Computed values

Compound  Space group  System  Functional  Remark  Result  experimental value
CdHg₃STe₃  Pmm2  -  PBEsol  -  density 7.338 g/cm³; mean distance to the nearest neighbour 2.689 Å; lattice constant a 4.489 Å; lattice constant b 8.986 Å; lattice constant c 6.333 Å; mean distance from the Cd site to its 4 nearest neighbours 2.703 Å  -
Na2PtS2  Immm  +0.8% uniaxial strain along [010]  PBEsol  doubtful  mean electron effective mass 0.40 electron masses  -
MnS₆F₂  C2/m  spins ferromagnetic  r2SCAN+rVV10  -  lattice constant a 8.937 Å; lattice constant b 10.46 Å; lattice constant c 3.545 Å; density 2.858 g/cm³; mean distance to the nearest neighbour 2.088 Å; β of the conventional cell 90.30 °  -
C₄H₂N₂S₄  P2₁/c  at 4.5 GPa  LDA  -  density of states within about 0.4 eV of the Fermi level 0.209 states/eV per atom  -
TiTa₄Fe₅  P4/mmm  -  LDA  -  net magnetic moment 0.3 μB per atom  -
VZnCd₂Pb₃  C2/m  -  PBEsol  not the ground state  density of states within about 0.2 eV of the Fermi level 0.854 states/eV per atom; spin polarisation near the Fermi level 40.38 %; largest spin moment on one atom 2.450 μB  -
Hf₂SnS₂Se₄  P3m1  at 2 GPa  OFR2  -  calculated smallest direct gap 1.397 eV  -
YRh₂B₂C  I4/mmm  -  r2SCAN+SOC  -  density of states within about 0.2 eV of the Fermi level 0.322 states/eV per atom  -
Rh₂Ni  C2/m  -  r2SCAN  -  mean distance from the Rh site to its 12 nearest neighbours 2.636 Å  -
Ca₃Mg  Cmcm  -0.75% uniaxial strain along [001]  r2SCAN  -  volume 38 Å³ per atom  -
GaB₂NSb₂  P3m1  -  SevenNet-0 (machine-learned potential)  -  volume 17 Å³ per atom  -
Zn₂SnSiAs₄  Ama2  -  PBEsol  -  formation energy -0.1 eV per atom  -
Rb₅RhSeO₂  P4/mmm  -  PBEsol  -  volume 32 Å³ per atom  -
Al₆Ge₅  R3̄c  -  HSE06  doubtful: it includes the strain energy of another functional's geometry  formation energy 0.0 eV per atom  -
Au₂In₂C₃  R3m  -  AM05  -  volume 17 Å³ per atom  -
CoNi₂Al₃  P4/mmm  on the lattice of CoNi2Ga3  PBEsol  -  density of states within about 0.2 eV of the Fermi level 0.478 states/eV per atom; shear modulus (Hill average) 86.69 GPa; Young's modulus (Hill average) 222.2 GPa; elastic constant C12 117.2 GPa; elastic constant C13 142.6 GPa; elastic constant C44 129.9 GPa  -
TaMoAuAl₅  Pmm2  +1% biaxial strain in the (100) plane  CHGNet 0.3.0 (machine-learned potential)  doubtful: it relaxed to a cell whose proportions differ from the given one's by over 8%  volume 16 Å³ per atom  -
C₄H₉NO₄Se  Pc  at 1 GPa  HSE06+D3  -  calculated smallest direct gap 5.291 eV  -
CdFeC₂O₆  R3̄  -  r2SCAN  -  density 4.555 g/cm³; mean distance to the nearest neighbour 1.472 Å; lattice constant a 4.813 Å; lattice constant c 15.71 Å; mean distance from the Fe site to its 6 nearest neighbours 2.123 Å  -
NbIr₂Al₅  I4/mmm  -  PBEsol  without LO-TO splitting  highest zone-center phonon frequency 381 cm⁻¹  -
wurtzite CdS  -  -  MACE-MPA-0 (machine-learned potential)  -  volume 26 Å³ per atom  volume 25.12 Å³/atom (diffraction)
SnClF3  Cmcm  at 4 GPa  HSE06+D3  -  calculated smallest direct gap 3.902 eV  -
Y₂Sc₂BiSe₃  Cmmm  -  PET-MAD-S 1.6 (machine-learned potential)  without LO-TO splitting  highest zone-center phonon frequency 219 cm⁻¹  -
SnHg3S4  Amm2  -  PBEsol  -  density 6.497 g/cm³; mean distance to the nearest neighbour 2.577 Å; lattice constant a 4.203 Å; lattice constant b 8.792 Å; lattice constant c 11.74 Å  -